Simulation summary

compound	space group	case	functional	remark	result	expt.
AlN in the zinc blende structure with As on 2.08% of anion sites	-	Al48N47As periodic cell, no epitaxial constraint, relaxed lattice	r2SCAN	not checked against measurements	lattice parameter a 4.396 angstrom	-
wurtzite ZnO with 8.33% Cd on the cation sublattice	-	(0001) film, +1% biaxial strain, one Zn44Cd4O48 SQS	r2SCAN+rVV10	not checked against measurements	lattice parameter a 3.289 angstrom; c-axis lattice constant 5.173 angstrom	-
HfOsP	P-62m	-	RPBE	the lattice has imaginary phonons at 295 K in one or more functionals	lattice parameter a 6.4505 angstrom; c lattice constant 3.8689 angstrom	a = 6.417, c = 3.792 Å (powder X-ray diffraction)
perovskite SrHfO3 with 1 Mg and 1 W both substituting for Hf per 8 formula units	-	zero-stress geometry in P-1, lowest-energy atomic arrangement found, axes chosen so that a_pc ≤ b_pc ≤ c_pc	LDA	not checked against measurements	lattice parameter a 4.007 angstrom; b-axis lattice constant 4.011 angstrom; c lattice parameter 4.015 angstrom; volume per formula unit 64.52 Å³; average bond angle at the anions bridging octahedra 157.3 °; max(abs(α − 90°), abs(β − 90°), abs(γ − 90°)) 0.3 °	-